1. beta-CSi, +1% axial strain in the [110] direction: vdW-DF-cx electron effective mass 0.30 m0; vs experiment: unstrained CSi (zincblende, F-43m): electron mass 0.31 m_e
2. orthorhombic Si2TaZr (Pmmm, no. 47): PBEsol density ρ 8.293 g cm⁻³, mean nearest-neighbor separation 2.652 Å, a 3.715 Å, b-axis lattice constant 3.785 Å, unit-cell edge length c 4.676 Å, average nearest-neighbor distance at the 12-coordinate Zr site 2.882 Å
3. monoclinic CdO3Sn (C2/m, no. 12), +2% (010) biaxial strain, out-of-plane dimension fixed: PBEsol (remark: doubtful: the gap is so narrow that the bands may be inverted) electron effective mass 0.10 m0
4. Rh5PtB6 (R32): MACE-MPA-0 (machine-learned potential) volume 10.3 A^3/atom
5. rock-salt SeSr, +2.4% [001] uniaxial strain, lateral dimensions fixed: PBEsol (remark: doubtful) electron effective mass 0.38 m0
6. HfTe2 (P-3m1), -1.5% uniaxial strain along [1-100]: r2SCAN+rVV10 density of states within about 0.2 eV of the Fermi energy 0.170 states/eV per atom, Fermi velocity averaged over the Fermi surface 4.095 10⁵ m/s, strain energy 1.684 meV/atom, tension-positive uniaxial stress -1.191 GPa
7. hexagonal F2Zn (P6_222, no. 180): PBEsol volume 22.5 A^3/atom; vs experiment: F2Zn (P42/mnm): volume 11.56 Å³/atom (diffraction)
8. tetragonal BaO3Zr (I4/mcm, no. 140): rigid-ion Morse (force field) volume 14.8 A^3/atom; vs experiment: BaO3Zr (Pm-3m): volume 14.73 Å³/atom (diffraction)
9. Na3LiBr4 (P-43m): PBE ν_VRH 0.393, longitudinal sound speed in the polycrystalline material 2.827 km/s, polycrystalline shear wave velocity 1.188 km/s, ΘD (elastic) 124.3 K
10. Ge3Sn3N8 (R-3m): PBEsol volume 11.6 A^3/atom
11. Mo2SSe3 (P-6m2): SCAN electron effective mass 0.66 m0
12. Zn2SSe (P3m1), -4.5% biaxial strain in the (0001) plane, other dimensions held: PBE low-frequency dielectric constant 8.9
13. InGaAsBi (Pmm2): PBEsol (remark: doubtful) density of states within about 0.2 eV of the Fermi energy 0.084 states/eV per atom
14. rhombohedral AlNi2O6Sb (R3, no. 146), (0001) plane strained biaxially by +1%: PBE strain along the (0001) plane normal -0.855 %
15. NaLiBi2F12 (R-3m): PBE0@PBE calculated min. direct gap 5.449 eV
16. orthorhombic HfO4Si (Cmmm, no. 65): PET-OMAD-S (machine-learned potential) frequency of the lowest Γ-point optical mode (negative values denote imaginary frequencies) 141.8 cm-1